First-principles data

At the DFT-PBEsol level, ordered AlP0.5As0.5 (No. 166) (remark: without LO-TO splitting) shows a maximum zone-center phonon frequency (no LO-TO splitting) of 416 cm-1. According to PET-MAD-S 1.6 (machine-learned potential), TiMo2Si2C5 (P3m1) (remark: without LO-TO splitting) has a maximum zone-center phonon frequency (no LO-TO splitting) of 817 cm-1. According to DFT-PBEsol, GaMg2Si (No. 38) (-0.75% strain applied along the [100] axis) (remark: without LO-TO splitting) has a maximum zone-center phonon frequency (no LO-TO splitting) of 338 cm-1. At the DFT (r2SCAN) level, hexagonal-diamond Ge (lonsdaleite-type starting structure) (remark: without LO-TO splitting) shows a maximum zone-center phonon frequency (no LO-TO splitting) of 295 cm-1. When Ge (P63/mmc) is measured, the highest zone-centre phonon is 299 cm⁻¹ (4-layer polytype, powder, Raman). According to DFT-PBEsol, In4BP5 (R3m) (remark: without LO-TO splitting) has a maximum zone-center phonon frequency (no LO-TO splitting) of 709 cm-1. According to hybrid DFT (HSE06), hexagonal GeO2 (+3% isotropic strain within the (0001) plane) (remark: without LO-TO splitting) has a maximum zone-center phonon frequency (no LO-TO splitting) of 977 cm-1. Measurements on unstrained GeO2 (P3121) find a highest zone-centre phonon of 960 cm⁻¹ (Raman). At the HISS+SOC level, HfNa2Rb2S4 (No. 21) (remark: without LO-TO splitting) shows a maximum zone-center phonon frequency (no LO-TO splitting) of 388 cm-1. According to DFT-PBEsol, Ba4P2IBr (P2/m) (remark: without LO-TO splitting) has a maximum zone-center phonon frequency (no LO-TO splitting) of 225 cm-1. At the BEEF-vdW level, Nb2ScSi (No. 123) (remark: without LO-TO splitting) shows a maximum zone-center phonon frequency (no LO-TO splitting) of 333 cm-1. According to DFT-PBEsol, Al4NP3 (Amm2) (at 4 GPa) (remark: without LO-TO splitting) has a maximum zone-center phonon frequency (no LO-TO splitting) of 584 cm-1. At the DFT-PBEsol level, ordered Ba0.5Sr0.5ScSe3 (No. 8) (remark: without LO-TO splitting) shows a maximum zone-center phonon frequency (no LO-TO splitting) of 270 cm-1. According to PET-OMat-S (machine-learned potential), Ti2Ba3S6 (No. 139) (remark: without LO-TO splitting) has a maximum zone-center phonon frequency (no LO-TO splitting) of 368 cm-1.